First-principles data

According to HSE06 hybrid DFT, BaCa5Ir2O12 in P1 has a total magnetic moment per atom of 0.3 μB/atom.
According to HSE06 hybrid DFT, Ge3SSe2Te3 in P3m1 (remark: doubtful: it includes the strain energy of another functional's geometry) has a formation energy of 0.0 eV per atom.
At the r2SCAN meta-GGA level, CsKMg2BiSb in Aem2 shows a calculated minimum vertical band gap of 1.236 eV.
According to MACE-MPA-0 (machine-learned potential), SrHOCl in P63mc (+2.25% biaxial strain in the (11-20) plane) has a volume per atom of 20 Å3/atom.
At the DFT-LDA level, TiWMn in I4mm (+2% biaxial strain in the (110) plane, other dimensions held) shows an average DOS within approximately ±0.2 eV of the Fermi level of 0.464 states/eV per atom and an average Fermi velocity of 4.907 10⁵ m/s.
According to r2SCAN+D3(BJ), C15H10O2 in P-1 (remark: doubtful: the cell isn't fully relaxed) has an electron effective mass of 3.49 m0.
According to r2SCAN meta-GGA, Au7Al3 in C2/m has a calculated energy band gap of 0.0 eV.
According to HSE06 hybrid DFT, Ca2BiSbO6 in R-3 has a formation energy of -2.1 eV per atom.
At the r2SCAN meta-GGA level, MgCoNi3O8 in R-3m (+3% biaxial strain in (11-20), no Poisson relaxation) shows a calculated energy band gap of 0.0 eV.
At the r2SCAN meta-GGA level, TiWCSi in R3m shows a volume per atom of 13 Å3/atom.
According to r2SCAN meta-GGA, Zr4GaSi in I422 (3 GPa) has a volume change of -2.365 %.
According to r2SCAN meta-GGA, InAl5PSb5 in P3m1 has a calculated energy band gap of 0.1 eV.
At the B3PW91 level, LiBa4Bi3O12 in Im-3m (uniaxial strain ∥ [111]: +2%) shows a calculated minimum vertical band gap of 2.329 eV.
At the mBEEF level, Mn2Ag3Al in P4mm shows a total magnetic moment per atom of 1.3 μB/atom.
At the r2SCAN meta-GGA level, Ga2TaSbO8 in Cmmm (6 GPa) shows a volume per atom of 11 Å3/atom.
In experiments on CuInTe2 (I-42d), the band gap is 0.95 eV. According to SCAN, chalcopyrite copper indium telluride has a calculated energy band gap of 0.3 eV.
At the revTPSS level, CoIrAl2 in I4/mmm shows a formation energy of -0.8 eV per atom.
At the HSE06+D3 level, Hf2Zr2Se7Te in Pm shows a calculated energy band gap of 0.4 eV.
According to EAM (force field), Ti3Co3Cu4 in P3m1 (remark: doubtful: it relaxed to a cell whose proportions differ from the given one's by over 8%) has a frequency of the lowest Γ-point optical mode (negative values denote imaginary frequencies) of 33.18 cm-1.
According to HSE06+D3(BJ), AuBr3 in P21/c (on the lattice of AuCl3) has a calculated energy band gap of 1.1 eV.
According to HSE06 hybrid DFT, Nb3W2Mo3 in Immm (-1% (001) biaxial strain) has a volume per atom of 16 Å3/atom.
At the HSE06 hybrid DFT level, Y3Ru2Zn4 in C2/m (+2% (001) biaxial strain) shows a calculated energy band gap of 0.0 eV.
According to PET-OMat-S (machine-learned potential), Co2AgSb4 in R-3m has a volume per atom of 21 Å3/atom.
When Zn2NF (phase not stated) is measured, the band gap is 2.8 eV. According to r2SCAN meta-GGA, zinc nitride fluoride in Fd-3m has a calculated energy band gap of 0.0 eV.